Simulation summary

| compound | symmetry | system | functional | remark | result | measured |
|---|---|---|---|---|---|---|
| vanadous chloride (VCl₂) | Fm3̄m | - | PBEsol | - | density 3.564 g/cm³; mean distance to the nearest neighbour 2.642 Å; lattice constant a 6.101 Å; mean distance from the Cl site to its 4 nearest neighbours 2.642 Å | VCl2 (hexagonal, P-3m1): density 3.09 g/cm³ |
| Li2O | Fm-3m | at 4 GPa | PBEsol | - | lattice constant a 4.520 Å; density 2.150 g/cm³; mean distance to the nearest neighbour 1.957 Å; shortest distance from Li to its first shell of neighbours 1.957 Å; longest distance from Li to its first shell of neighbours 1.957 Å; change in volume -4.258 % | Li2O (Fm-3m) at ambient pressure: density 2013 kg/m³ (298 K); Li2O (fluorite, Fm-3m) at ambient pressure: a = 4.62 Å (X-ray diffraction) |
| 6H-carborundum | P6₃mc | +3% strain applied along the [0001] axis | PBEsol | - | lowest optical phonon at the zone centre (negative if imaginary) 138.1 cm⁻¹; mean lattice thermal conductivity at 300 K 293.9 W/(m K); lattice thermal conductivity across the c axis at 300 K 335.7 W/(m K); lattice thermal conductivity along the c axis at 300 K 210.4 W/(m K); mean lattice thermal conductivity at 300 K with a single isotope of each element 330.0 W/(m K) | unstrained SiC (6H, P63mc): thermal conductivity 4.9 W/(cm K) (298 K), thermal conductivity 490 W/(m K) (single crystal, in the basal plane, 300 K, high purity), thermal conductivity 273 W/(m K) (single crystal, along c, 300 K, semi-insulating) |
| antifluorite sodium monoxide | - | - | PBE+D3(BJ) | - | volume 13.8 Å³/atom | volume 14.25 Å³/atom (diffraction) |
| Ga₃NP₂ | I4̄m2 | under biaxial strain of +1.5% in the (001) plane | PBEsol | without LO-TO splitting | top optical phonon 464 cm-1 | - |
| TiRhCuAl | P4mm | - | PBEsol | without LO-TO splitting | top optical phonon 327 cm-1 | - |
| C15 HfZn2 | Fd-3m | - | PBEsol | - | phonon-limited resistivity at 300 K 68.9 μΩ cm | - |
| In₄P₃As | I4̄2m | - | PBEsol | - | bulk modulus 64 GPa | - |
| ZrNi2Al | Fm-3m | - | PET-OMAD-S (machine-learned potential) | - | shear modulus (Hill average) 36.93 GPa; Young's modulus (Hill average) 102.5 GPa; elastic constant C11 203.0 GPa; elastic constant C12 125.8 GPa; elastic constant C44 35.84 GPa; Poisson's ratio (Hill average) 0.387 | - |
| tetragonal barium dioxide | - | - | LDA | - | computed smallest direct gap 2.054 eV | - |
| LiCd₂P₂ | I4/mmm | using the LiCu₂P₂ cell parameters | rev-vdW-DF2 | - | density of states within about 0.2 eV of the Fermi level 0.369 states/eV per atom | - |
| boron nitride (BN) | Fmm2 | - | LDA | - | energy relative to the wurtzite structure 47.01 meV/atom | - |
| SrCd₂Si₂ | I4/mmm | - | PET-OMAD-S (machine-learned potential) | - | shear modulus (Hill average) 27.18 GPa; Young's modulus (Hill average) 70.90 GPa; elastic constant C11 93.77 GPa; elastic constant C12 33.44 GPa; elastic constant C13 48.62 GPa; elastic constant C33 96.57 GPa | - |
| D022 tantalum trialuminide | I4/mmm | under biaxial strain of -1.2% in the (110) plane | PET-OMAD-S (machine-learned potential) | - | energy relative to the unstrained cell 4.202 meV/atom; mean in-plane stress, positive in tension -3.753 GPa | - |
| cubic columbium carbide | - | - | PBE | doubtful | density of states within about 0.4 eV of the Fermi level 0.369 states/eV per atom | - |
| L12 TiPd₃ | - | - | EAM (force field) | - | volume 15.7 Å³/atom | volume 13.94 Å³/atom (diffraction) |